Calculated properties

We ran DFT-r2SCAN on Sn2Si4C5Ge (Pm) (under uniaxial strain of +1.2% in the [100] direction) and found that its N(E) within ~0.4 eV of E_F is 0.085 states/eV per atom, its E_strained − E_unstrained is 1.151 meV per atom and its σ_uniaxial (tensile > 0) is 2.449 GPa.
We ran PET-MAD-S 1.6 (machine-learned potential) on AgCuIn4 (I422) and found that its Hill shear modulus is 14.06 GPa, its Hill-averaged Young's modulus is 39.13 GPa, its elastic constant C11 is 84.92 GPa, its elastic constant C12 is 45.77 GPa, its elastic constant C13 is 47.98 GPa and its elastic constant C33 is 89.51 GPa.
When gamma-indium monoselenide (R3m) is calculated with PBE+D3(BJ), the cell volume per atom is 29.3 A^3/atom.
When a two-dimensional (2D) nanosheet of BiSb3Te6 is calculated with PBE+D3(BJ), the calculated smallest valence-to-conduction band gap at the same k-point is 0.941 eV.
We ran BLYP on Y2PBrCl2 (Pmmm) (remark: doubtful: it includes the strain energy of another functional's geometry) and found that its formation energy from the elements is -1.78 eV/atom.
We ran DFT-PBEsol on Cd2SbBr (P3m1) (on the lattice of Cd2AsBr) and found that its N(E) within ~0.2 eV of E_F is 0.171 states/eV per atom.
When HgMn3S4 (P-3m1) (under 1.5 GPa) is calculated with DFT-PBE, the net magnetization is 0.21 Bohr magnetons per atom.
When Sn2S3Se (P3m1) (at 4 GPa) is calculated with PBE0@PBE, the calculated band gap is 1.77 eV.
When wurtzite gallium arsenide (+2% isotropic strain within the (10-10) plane) is calculated with DFT-PBE (remark: without LO-TO splitting), the highest phonon wavenumber at q = 0 (without LO–TO splitting) is 251 cm⁻¹. In experiments on GaAs (P63mc), the highest zone-centre phonon is 267 cm⁻¹ (nanostructure, Raman scattering at room temperature).
When ordered Mg0.5Cd0.5S (P3m1) (under uniaxial strain of +0.5% in the [1-100] direction) is calculated with HSE06@PBE, the calculated band gap is 2.82 eV.
We ran DFT-PBEsol on CuInAsCl (I212121) (+3.6% biaxial strain in the (001) plane) and found that its cell volume per atom is 24.4 A^3/atom.
We ran SevenNet-0 (machine-learned potential) on beta-hafnium molybdate (C2/c) (+2% isotropic strain within the (001) plane) and found that its cell volume per atom is 13.8 A^3/atom.
We ran HSE06@PBE on SnZnSSe (P-6m2) and found that its calculated smallest valence-to-conduction band gap at the same k-point is 2.268 eV.
We ran DFT-PBE on InGa2P2Sb (P3m1) and found that its N(E) within ~0.2 eV of E_F is 0.128 states/eV per atom.
When ordered Mg0.5Zn0.5GeO3 (Pmc2_1) is calculated with rigid-ion Morse (force field) (remark: without LO-TO splitting), the highest phonon wavenumber at q = 0 (without LO–TO splitting) is 906 cm⁻¹.
When ordered BaZr0.5Ti0.5O3 (Pmm2) (under 4 GPa) is calculated with DFT-PBEsol, the calculated smallest valence-to-conduction band gap at the same k-point is 2.652 eV.
We ran DFT (LDA) on platinum disulfide (P-3m1) (under uniaxial strain of +1.6% in the [1-100] direction) and found that its softest optical mode frequency at q = 0 (negative if unstable) is 287.9 cm⁻¹.
We ran DFT-PBE on Pb4Sn3Te7 (C2/m) (+1% uniaxial strain along [100]) (remark: doubtful) and found that its hole conductivity effective mass (directional harmonic mean) is 0.099 mₑ.
We ran DFT-r2SCAN on BaMn3Sn4O12 (Im-3) and found that its net magnetization is 0.25 Bohr magnetons per atom.
We ran DFT-r2SCAN on Ni2CuSn (Amm2) (+1.12% [010]/[001] shear strain) and found that its calculated band gap is 0.00 eV.
When ordered BeTe0.75Se0.25 (P-43m) is calculated with DFT-PBEsol, the calculated band gap is 1.81 eV.
We ran DFT (LDA) on L10 NiCu and found that its mean Fermi velocity ⟨v_F⟩ is 3.082 10⁵ m/s.
We ran DFT-PBEsol on ScHf2Nb (Pmm2) and found that its a-axis length is 3.079 angstrom, its lattice parameter b is 4.928 angstrom, its cell length c is 5.480 angstrom, its density is 9.882 g/cm^3, its ⟨d_NN⟩ is 3.010 angstrom and its shortest Nb nearest-neighbour distance is 2.976 angstrom.
When rutile GeO2 (P42/mnm) is calculated with DFT-PBE, the elastic constant C33 is 495.5 GPa, the elastic constant C44 is 130.1 GPa, the Poisson's ratio (Hill) is 0.248, the isotropic aggregate V_P is 7.839 km/s, the shear sound speed (polycrystalline) is 4.538 km/s and the Θ_D (elastic) is 701.8 K. Experimentally, GeO2 (P42/mnm) has a C33 of 599.4 GPa (rutile structure, 298 K), a C44 of 161.5 GPa (rutile structure, 298 K), a Poisson's ratio of 0.256 (rutile, 293 K, Hill average of single-crystal elastic constants, ultrasonic pulse), a longitudinal speed of sound of 8.56 km/s (rutile, 293 K, Hill average of single-crystal elastic constants, ultrasonic pulse), a transverse speed of sound of 4.85 km/s (rutile, polycrystal) and a Debye temperature of 773.3 K (rutile, 293 K, from elastic constants, Hill average of single-crystal elastic constants, ultrasonic pulse).
When Al4NPAs2 (Cm) is calculated with DFT-PBE (remark: doubtful), the Hill shear modulus is 46.13 GPa, the Hill-averaged Young's modulus is 117.2 GPa, the Poisson's ratio (Hill) is 0.270, the H_V (empirical estimate) is 6.965 GPa, the isotropic aggregate V_P is 6.638 km/s and the shear sound speed (polycrystalline) is 3.726 km/s.
When TiMoGe2Si2 (F222) is calculated with DFT-r2SCAN, the a-axis length is 4.793 angstrom, the lattice parameter b is 8.511 angstrom, the cell length c is 8.590 angstrom, the density is 6.544 g/cm^3 and the ⟨d_NN⟩ is 2.539 angstrom.
We ran DFT-PBEsol on AuInSn2 (P4mm) ((001) in-plane biaxial strain of +1.5%, no out-of-plane cell relaxation) (remark: doubtful) and found that its E_strained − E_unstrained is 4.560 meV per atom.
We ran DFT-PBE on ordered Zr0.5Ti0.5TaSi2 (Pmm2) (under uniaxial strain of +0.75% in the [010] direction) and found that its N(E) within ~0.2 eV of E_F is 0.543 states/eV per atom, its E_strained − E_unstrained is 0.357 meV per atom and its σ_uniaxial (tensile > 0) is 0.879 GPa.
When KSr2AsCl2 (P-6m2) is calculated with PBE+D3(BJ), the formation energy from the elements is -1.93 eV/atom.
When In6Te7 (P2_1/m) is calculated with DFT-PBEsol, the density is 6.706 g/cm^3, the ⟨d_NN⟩ is 2.932 angstrom, the a-axis length is 9.889 angstrom, the lattice parameter b is 4.359 angstrom, the cell length c is 18.44 angstrom and the interaxial angle β in the conventional cell is 99.60 °.
We ran DFT-PBEsol on barium iron molybdate (P4/mmm) (33% unlike-species pairs, P4/mmm ordering) and found that its calculated band gap is 0.00 eV.
We ran DFT-PBEsol on Tl2PbSe3 (C2/m) and found that its formation energy from the elements is -0.33 eV/atom.